GGA-PBE gives Ni3Fe (R-3m) a density of 8.671 g/cm³, a mean distance to the nearest neighbour of 2.501 Å, a lattice constant a of 2.501 Å, a lattice constant c of 24.59 Å and a shortest distance from Ni to another atom of 2.501 Å.

GGA-PBEsol gives tantalum arsenide (#225) a density of 12.01 g/cm³, a mean distance to the nearest neighbour of 2.606 Å, a lattice constant a of 5.211 Å and a shortest distance from Ta to another atom of 2.606 Å.

GGA-PBEsol predicts that ordered Hf$_{0.5}$Zr$_{0.5}$Se$_{2}$ (#166) has a density of 7.692 g/cm³, a mean distance to the nearest neighbour of 2.661 Å, a lattice constant a of 4.953 Å, a lattice constant c of 17.85 Å and a mean distance from the Se site to its 4 nearest neighbours of 2.823 Å.

GGA-PBE predicts that GeBi2S2Te2 (Imm2) has a density of 6.219 g/cm³, a mean distance to the nearest neighbour of 2.675 Å, a lattice constant a of 5.752 Å, a lattice constant b of 6.182 Å, a lattice constant c of 12.16 Å and a mean distance from the Bi site to its 6 nearest neighbours of 3.034 Å.

GGA-PBEsol gives CGeSi$_{4}$ (#44) a density of 3.274 g/cm³, a mean distance to the nearest neighbour of 2.169 Å, a lattice constant a of 3.588 Å, a lattice constant b of 3.592 Å, a lattice constant c of 15.51 Å and a mean distance from the C site to its 4 nearest neighbours of 2.042 Å.

GGA-PBE predicts that HfZr3 (Pmmm) has a density of 8.137 g/cm³, a mean distance to the nearest neighbour of 3.162 Å, a lattice constant a of 3.193 Å, a lattice constant b of 4.513 Å, a lattice constant c of 6.402 Å and a mean distance from the Zr site to its 12 nearest neighbours of 3.199 Å.

rev-vdW-DF2 gives ordered W$_{0.5}$Mo$_{0.5}$Te$_{2}$ (#164) a density of 8.602 g/cm³, a mean distance to the nearest neighbour of 2.734 Å, a lattice constant a of 3.535 Å, a lattice constant c of 28.19 Å and a mean distance from the Te site to its 3 nearest neighbours of 2.734 Å.

GGA-PBE gives Ba2SiN2Cl2 (C2/m) a density of 3.555 g/cm³, a mean distance to the nearest neighbour of 2.385 Å, a lattice constant a of 11.09 Å, a lattice constant b of 4.519 Å, a lattice constant c of 7.638 Å and a β of the conventional cell of 101.4 °.

PBE+D3(BJ) predicts that Sn$_{2}$Mo$_{2}$Se$_{7}$Te (#6) has a density of 6.280 g/cm³, a mean distance to the nearest neighbour of 2.590 Å, a lattice constant a of 5.755 Å, a lattice constant b of 3.516 Å, a lattice constant c of 14.50 Å and a β of the conventional cell of 90.09 °.

GGA-PBE gives L10 TiGa (#123) a density of 6.191 g/cm³, a mean distance to the nearest neighbour of 2.814 Å, a lattice constant a of 2.816 Å, a lattice constant c of 3.976 Å and a mean distance from the Ga site to its 12 nearest neighbours of 2.815 Å.

GGA-PBEsol gives SiWO$_{4}$ (#65) a density of 8.139 g/cm³, a mean distance to the nearest neighbour of 1.813 Å, a lattice constant a of 6.363 Å, a lattice constant b of 6.601 Å, a lattice constant c of 2.680 Å and a mean distance from the W site to its 6 nearest neighbours of 2.023 Å.

As measured, CuGaO2 (Pna21) has a = 5.46, b = 6.61, c = 5.274 Å (293 K, diffraction, on the paper's own axes). As measured, CuGaO2 (R-3m) has a density of 6.034 g/cm³ (X-ray). GGA-PBE gives wurtzite-derived β-copper gallium oxide a density of 5.567 g/cm³, a mean distance to the nearest neighbour of 1.897 Å, a lattice constant a of 5.455 Å, a lattice constant b of 6.587 Å, a lattice constant c of 5.488 Å and a mean distance from the Cu site to its 4 nearest neighbours of 2.200 Å.